When CoNiB₂ [Amm2, No. 38] ((001) in-plane biaxial strain of -1.5%) is calculated with DFT (LDA), the DOS near E_F (about ±0.2 eV) is 0.496 states/eV per atom and the average Fermi velocity is 3.505 10⁵ m/s.
We ran PET-OMAD-S+D3(BJ) (machine-learned potential) on ordered Ga₀.₇₅Al₀.₂₅N [P3m1, No. 156] and found that its bulk modulus B_0 is 193 GPa.
We ran DFT (LDA) on KLaO₂ [R3̄m, No. 166] ((101̄0) in-plane biaxial strain of +1.2%) and found that its lowest q = 0 optical phonon frequency ν_opt (minus sign if imaginary) is 87.09 cm-1.
We ran AM05 on Hg₄SiS₆ [Cc, No. 9] and found that its cell volume per atom is 23.5 Å³ per atom. As measured, Hg4SiS6 (Cc) has a volume of 22.96 Å³/atom (diffraction).
We ran DFT (PBEsol) on AgCuPdSn [Pm, No. 6] and found that its DOS near E_F (about ±0.2 eV) is 0.354 states/eV per atom.
When ordered Hf₀.₅Zr₀.₅GeO₄ [Pmmm, No. 47] (+2% biaxial (001) strain at constant perpendicular cell length) is calculated with DFT (PBE), the avg. NN distance r_NN is 2.020 Å, the shortest Hf nearest-neighbour distance is 2.049 Å and the maximum first-shell Hf–neighbour separation r_max is 2.112 Å.
When β-Si₃N₄ (+1.5% [112̄0]/[11̄00] shear strain) is calculated with PET-OMAD-S (machine-learned potential), the E_strain is 0.775 meV atom⁻¹ and the stress in shear is 1.575 GPa.
When Cu8S7Se [P3m1] is calculated with DFT (LDA), the cell volume per atom is 16.7 Å³ per atom.
We ran LAK on RuNiGe₄ [R3̄m, No. 166] (remark: doubtful: it includes the strain energy of another functional's geometry) and found that its E_form is 0.00 eV per atom.
When 3C-SiC (-1.2% uniaxial deformation along [001]) is calculated with PET-OMat-S (machine-learned potential), the cell volume per atom is 10.4 Å³ per atom. When unstrained SiC (F-43m) is measured, the volume is 10.35 Å³/atom (diffraction).
When Be2AsI [P3m1] is calculated with PBE+D3(BJ), the hole conductivity effective mass (directional harmonic mean) is 0.418 m_e, the Voigt–Reuss–Hill shear modulus is 23.15 GPa, the polycrystalline Young's modulus (Hill) is 57.69 GPa, the elastic stiffness constant C11 is 130.7 GPa and the elastic stiffness constant C12 is 42.79 GPa.
When Mg₂MnAs₂O₉ [I4cm, No. 108] is calculated with PBE+U, the E_form is -2.06 eV per atom.
When NaCl-type ScAs is calculated with DFT (PBE) (remark: without LO-TO splitting), the maximum zone-center phonon frequency (no LO-TO splitting) is 233 cm-1.
When GeSiO4 [F-43m] is calculated with SCAN (remark: doubtful), the hole conductivity effective mass (directional harmonic mean) is 1.700 m_e.
We ran optB86b-vdW on a nanosheet of ordered W₀.₅Mo₀.₅Se₂ (biaxial strain ε_∥ = -0.8%) and found that its VBM depth below vacuum is 5.37 eV.
We ran DFT (LDA) on zinc-blende GaN and found that its cell volume per atom is 11.5 Å³ per atom. When GaN (P63mc) is measured, the volume is 11.52 Å³/atom (diffraction).